First-principles data

## Cs3SbS4 (space group I-43m)
r2SCAN results
calculated density: 3.55 g/cc
decomposition energy ΔEd (compound minus competing phases): 49 meV atom⁻¹
cohesive energy (E_coh): 3.12 eV per atom

## CoLaN (space group Cmcm, no. 63)
r2SCAN results
magnetization M: 0.00 μB per atom

## Al11GaFe (space group Cm, no. 8)
PBE results
theoretical bandgap: 0.00 eV

## UCu2Ge2 (space group I4/mmm)
PBE results
magnetization M: 0.53 μB per atom
experiment: saturation moment per atom = 0.348 μB (single crystal, 2 K, SQUID magnetometry)

## MoTe2 (space group P21/m)
r2SCAN+D4 results
cell volume per atom: 26.3 A^3/atom
experiment: MoTe2 (P63/mmc): volume = 24.96 Å³/atom (diffraction)

## Hf2CuPS6 (space group R3, no. 146)
r2SCAN+rVV10 results
cell volume per atom: 20.7 A^3/atom

## Cs8Se3 (space group Pm-3m, no. 221)
r2SCAN+rVV10 results
magnetization M: 0.00 μB per atom

## K3SbS3 (space group R3c)
r2SCAN results
magnetization M: 0.00 μB per atom

## V5O5H2 (space group Cm, no. 8)
r2SCAN+U+rVV10 results
magnetization M: 0.00 μB per atom

## tetragonal Heusler CoRh2Sb
r2SCAN results
bulk modulus B0: 201 GPa

## LaI3 (space group Pmmn, no. 59)
r2SCAN results
theoretical bandgap: 2.49 eV
experiment: LaI3 (Cmcm): band gap = 3.3 eV

## HfCl3 (space group Pmmn)
r2SCAN+rVV10 results
calculated density: 4.59 g/cc
decomposition energy ΔEd (compound minus competing phases): 40 meV atom⁻¹

## Be2NiTm (space group R-3m, no. 166)
PBE results
calculated density: 7.69 g/cc
density of states at the Fermi level: 0.52 per eV per atom

## CuMn2InTe4 (space group I-42m), transition: Néel
r2SCAN+rVV10 fit to orders, Monte Carlo results
Néel point from a spin-model fit to magnetic orders: 163 K

## defect pyrochlore TaTlO3
r2SCAN results
theoretical bandgap: 0.57 eV

## La3ZnBr3 (space group Pm-3m)
r2SCAN results
calculated density: 5.20 g/cc
decomposition energy ΔEd (compound minus competing phases): -53 meV atom⁻¹
cohesive energy (E_coh): 3.95 eV per atom
density of states at the Fermi level: 0.24 per eV per atom